First-principles data

Q: What does LDA give for Zn-Nb co-doped wurtzite GaN with 4.17% Zn and 2.08% Nb on the cation sites (no applied stress, one SQS realization with cell contents Ga₄₅Zn₂NbN₄₈) (remark: not checked against measurements)?
A: The lattice parameter a is 3.162 Å and the c-axis length is 5.148 Å.

Q: What does r²SCAN+rVV10 give for rutile-structured TiO₂ with 2 aluminum substituted for titanium and 1 missing oxygen atom per 8 formula units (most energetically favorable configuration examined, (101) film epitaxially constrained to the RuO₂ lattice, symmetry P1, ideal rutile parent-cell axes) (remark: not checked against measurements)?
A: The lattice parameter a is 4.567 Å, the b is 4.467 Å, the cell length c is 2.960 Å, the formula-unit volume is 30.18 Å^3 and the greatest deviation of any interaxial angle from 90° is 1.6 °.

Q: What does PBEsol give for zinc blende AlN with Sc on 41.7% of the cation sites (stress-free, one quasi-random Al28Sc20N48 cell)?
A: The lattice parameter a is 4.572 Å.

Q: What does r2SCAN give for Yb-doped zinc-blende AlN (33.3% of cations replaced) (no applied stress, one SQS realization with cell contents Al₃₂Yb₁₆N₄₈) (remark: not checked against measurements)?
A: The lattice parameter a is 4.626 Å.

Q: What does r2SCAN give for YIrGe₂ [Immm, orthorhombic] (cell setting with a < b < c)?
A: The lattice parameter a is 4.270 Å, the b is 8.836 Å and the unit cell dimension c is 16.065 Å.

Task: estimate the LDA result for polar orthorhombic (space group No. 29) Hf₀.₅Zr₀.₅O₂ co-substituted with Al (6.25% of cation sites) and Ga (6.25% of cation sites) plus compensating O-site vacancies (3.12% of O sites) (no applied stress, one SQS realization with cell contents Hf₁₄Zr₁₄Al₂Ga₂O₆₂) (remark: not checked against measurements; the polar phase is strongly distorted).
Answer: lattice parameter a 5.188 Å, lattice parameter b 4.968 Å and c-axis length 5.005 Å

Task: estimate the r2SCAN result for Bi2Nb3S6 [P63/mcm].
Answer: lattice parameter a 5.779 Å and unit cell dimension c 17.395 Å

Task: estimate the r²SCAN+rVV10 result for polar orthorhombic (Pca21) Hf₀.₅Zr₀.₅O₂ with Ge on 6.25% of the cation sites ((001) epitaxial film, -1% biaxial strain, alloy modeled by one Hf₁₅Zr₁₅Ge₂O₆₄ SQS) (remark: not checked against measurements).
Answer: lattice parameter a 5.225 Å, lattice parameter b 4.968 Å and c-axis length 5.081 Å

Task: estimate the r²SCAN+rVV10 result for SrHfO₃ perovskite (biaxially strained (110) film, ε = +2%, Pnma structure, pseudocubic axes apc ≤ bpc) (remark: not checked against measurements).
Answer: lattice parameter a 4.083 Å, b 4.083 Å, cell length c 4.157 Å, formula-unit volume 69.24 Å^3, average bond angle at the anions bridging octahedra 158.1 ° and greatest deviation of any interaxial angle from 90° 2.1 °

Task: estimate the r2SCAN result for ZnO, layered hexagonal, buckling suppressed by constraint, Mg dopant on 75% of cation sites (no applied stress, one SQS realization with cell contents Mg₃₆Zn₁₂O₄₈) (remark: not checked against measurements).
Answer: lattice parameter a 3.475 Å and c-axis length 4.234 Å

Q: What does RPBE give for CsCl-type LaAg [Pm3̄m, cubic] (remark: the lattice has imaginary phonons at 295 K in one or more functionals)?
A: The lattice parameter a is 3.883 Å.
Measurements on it find a = 3.78 Å (CsCl type, 298 K).

Q: What does r2SCAN give for wurtzite GaN with Sr on 8.33% of the cation sites and Ge on 8.33% of the cation sites (stress-free, one quasi-random Ga40Sr4Ge4N48 cell) (remark: not checked against measurements)?
A: The lattice parameter a is 3.241 Å and the c-axis length is 5.278 Å.

Q: What does LDA give for Mg-Si co-doped wurtzite AlN with 16.7% Mg and 16.7% Si on the cation sites ((0001) epitaxial film, -1% biaxial strain, alloy modeled by one Al₃₂Mg₈Si₈N₄₈ SQS) (remark: not checked against measurements)?
A: The lattice parameter a is 3.069 Å and the c-axis length is 4.985 Å.

Q: What does PBEsol give for cubic ReO₃?
A: The lattice parameter a is 3.746 Å.
In the lab, it shows a = 3.734 Å (simple cubic).

Q: What does r2SCAN give for zinc blende AlN with Zn on 25% of the cation sites and Zr on 25% of the cation sites (stress-free, one quasi-random Al24Zn12Zr12N48 cell) (remark: not checked against measurements)?
A: The lattice parameter a is 4.579 Å.

Q: What does r2SCAN give for Na-Ga co-doped wurtzite ZnO with 4.17% Na and 4.17% Ga on the cation sites (no applied stress, one SQS realization with cell contents Zn₄₄Na₂Ga₂O₄₈) (remark: not checked against measurements)?
A: The lattice parameter a is 3.246 Å and the c-axis length is 5.221 Å.

Q: What does r²SCAN+rVV10 give for layered hexagonal (held flat) Al0.67Sc0.33N with Ga on 8.33% of the cation sites (clamped to the wurtzite phase's (0001) plane at 0% biaxial strain, one quasi-random Al28Sc16Ga4N48 cell) (remark: not checked against measurements)?
A: The lattice parameter a is 3.266 Å and the c-axis length is 4.524 Å.

Q: What does r²SCAN+rVV10 give for a (101)-oriented TiO₂/SnO₂ superlattice in the rutile structure (1 then 1 cation planes per repeat, zero-stress cell, Pc (No. 7), axes as in ideal rutile) (remark: not checked against measurements)?
A: The lattice parameter a is 4.652 Å, the b is 4.679 Å, the cell length c is 3.092 Å, the formula-unit volume is 33.66 Å^3 and the greatest deviation of any interaxial angle from 90° is 0.1 °.

Task: estimate the r2SCAN result for In-Gd co-doped wurtzite AlN with 16.7% In and 16.7% Gd on the cation sites (no applied stress, one SQS realization with cell contents Al₃₂In₈Gd₈N₄₈) (remark: not checked against measurements).
Answer: lattice parameter a 3.300 Å and c-axis length 5.243 Å

Task: estimate the r²SCAN+rVV10 result for layered hexagonal (held flat) ZnO with uncompensated vacancies on 6.25% of the O sites (Zn₄₈O₄₅ supercell, cell shape and volume relaxed to zero stress) (remark: not checked against measurements).
Answer: lattice parameter a 3.368 Å and c-axis length 4.479 Å

Task: estimate the r²SCAN+rVV10 result for SrZrO₃ perovskite (biaxially strained (001) film, ε = +1%, Pnma structure, pseudocubic axes apc ≤ bpc) (remark: not checked against measurements).
Answer: lattice parameter a 4.141 Å, b 4.141 Å, cell length c 4.069 Å, formula-unit volume 69.79 Å^3 and average bond angle at the anions bridging octahedra 156.1 °

Task: estimate the r²SCAN+rVV10 result for Sr-Sn co-doped wurtzite AlN with 8.33% Sr and 8.33% Sn on the cation sites (no applied stress, one SQS realization with cell contents Al₄₀Sr₄Sn₄N₄₈) (remark: not checked against measurements).
Answer: lattice parameter a 3.205 Å and c-axis length 5.130 Å

Q: What does PBEsol give for Pca2₁ HfO₂ with Sc on 6.25% and Nb on 6.25% of the cation sites (no applied stress, one SQS realization with cell contents Hf₂₈Sc₂Nb₂O₆₄) (remark: not checked against measurements)?
A: The lattice parameter a is 5.221 Å, the lattice parameter b is 5.005 Å and the c-axis length is 5.033 Å.

Q: What does r2SCAN give for Mo₃S₃Br [R3̄, rhombohedral]?
A: The a (hexagonal axes) is 9.633 Å and the cell dimension c referred to hexagonal axes is 10.435 Å.

Q: What does r2SCAN give for wurtzite Al₀.₆₇Sc₀.₃₃N doped with 16.7% Ga on the cation sites ((0001) epitaxial film, -3% biaxial strain, alloy modeled by one Al₂₄Sc₁₆Ga₈N₄₈ SQS) (remark: not checked against measurements)?
A: The lattice parameter a is 3.174 Å and the c-axis length is 5.227 Å.

Task: estimate the r²SCAN+rVV10 result for Be-doped zincblende AlN (12.5% cation substitution) with charge-compensating vacancies on 4.17% of the N sites (no applied stress, one SQS realization with cell contents Al₄₂Be₆N₄₆) (remark: not checked against measurements).
Answer: lattice parameter a 4.341 Å

Q: What does r²SCAN+rVV10 give for MgO:Be (rock salt, 6 Be_Mg in 16 f.u.) (single quasirandom supercell with P1 symmetry at zero stress, pseudocubic axes a, b, c from shortest to longest) (remark: not checked against measurements; the rock-salt cell is probably only metastable; the rock-salt cell is far from its ideal form)?
A: The lattice parameter a is 3.978 Å, the b is 4.289 Å, the cell length c is 4.376 Å, the formula-unit volume is 18.66 Å^3 and the greatest deviation of any interaxial angle from 90° is 0.9 °.

Q: What does HSE06 give for polar orthorhombic (space group No. 29) ZrO₂ co-substituted with Y (12.5% of cation sites) and Ge (6.25% of cation sites) plus compensating O-site vacancies (3.12% of O sites) (no applied stress, one SQS realization with cell contents Zr₂₆Y₄Ge₂O₆₂) (remark: not checked against measurements; the polar phase is strongly distorted)?
A: The lattice parameter a is 5.260 Å, the lattice parameter b is 5.099 Å and the c-axis length is 5.126 Å.

Task: estimate the PBEsol result for wurtzite GaN with Sc on 37.5% of the cation sites (stress-free, one quasi-random Ga30Sc18N48 cell).
Answer: lattice parameter a 3.314 Å and c-axis length 5.191 Å

Task: estimate the r2SCAN result for wurtzite AlN with B on 8.33% of the cation sites ((0001) film at 0% biaxial strain, one quasi-random Al44B4N48 cell) (remark: not checked against measurements).
Answer: lattice parameter a 3.065 Å and c-axis length 4.913 Å

Task: estimate the r2SCAN result for LuRuGe [Pnma, orthorhombic] (cell setting with b < a < c).
Answer: lattice parameter a 6.881 Å, b 4.314 Å and unit cell dimension c 7.196 Å
Measurements on it find a = 6.871, b = 4.259, c = 7.305 Å (diffraction, on the paper's own axes).

Task: estimate the r²SCAN+rVV10 result for the 180° domain wall on (21-30) in wurtzite Al0.833Y0.167N (an IDB* with a kink every 2½ cells, whose step moves those kinks, one random arrangement of 216 sites).
Answer: lattice parameter a of a single domain 3.221 Å and single-domain lattice constant c 5.089 Å